Calculated properties

Compound & Space group & Case & Method & Remark & Result & experimental value \\
\hline
α-Al$_{4}$SiC$_{4}$ & - & at 4.5 GPa & DFT-r2SCAN & - & volume 10.9 Å³/atom & Al4SiC4 (P63mc) at ambient pressure: volume 11.20 Å³/atom (298 K, diffraction) \\
tetragonal Au2 Ni1 Pd4 Pt1 & I4/mmm, #139 & - & PET-OMat-S (machine-learned potential) & - & formation energy -0.05 eV/atom & - \\
CH2N4 & P1 & - & rev-vdW-DF2 & doubtful & hole mass (harmonic mean over directions) 2.553 m_e & - \\
monoclinic As2 S1 Se2 & C2/m, #12 & at 1 GPa & r2SCAN+D4 & - & hole mass (harmonic mean over directions) 0.436 m_e; median energy of the optical transitions 3.010 eV & - \\
orthorhombic Au3 Ga1 & Pnma, #62 & - & optB88-vdW & - & density of states within about 0.4 eV of the Fermi level 0.240 states/eV per atom & - \\
monoclinic Na2 O4 Sc1 Ti1 & P2/m, #10 & (001) in-plane biaxial strain of +2.4%, no out-of-plane cell relaxation & MACE-MPA-0 (machine-learned potential) & - & energy relative to the unstrained cell 10.77 meV/atom; mean in-plane stress, positive in tension 5.910 GPa & - \\
rhombohedral As3 B5 P1 Sb1 & R3m, #160 & +1% (0001) biaxial strain & DFT-HSE06 & - & calculated smallest direct gap 2.134 eV & - \\
tetragonal Co2 Ru1 Ta1 & I4/mmm, #139 & +1.6% (001) biaxial strain & DFT-HSE06 & - & calculated band gap 0.00 eV & - \\
HfTiGe2O8 & I-4 & - & DFT-PBEsol & - & median energy of the optical transitions 7.173 eV & - \\
Zn6InO8 & Fm-3m & - & DFT (LDA) & doubtful: the average over energy may be far from the value at the Fermi level itself, and can even change the other way & density of states within about 0.4 eV of the Fermi level 0.359 states/eV per atom & - \\
Gd2Ni7AlP3 & I-4m2 & - & PBE+U & - & magnetic moment 1.09 μB/atom & - \\
trigonal Li1 Na1 S4 Sc2 & P3m1, #156 & - & DFT-PBEsol & - & volume 18.7 Å³/atom & - \\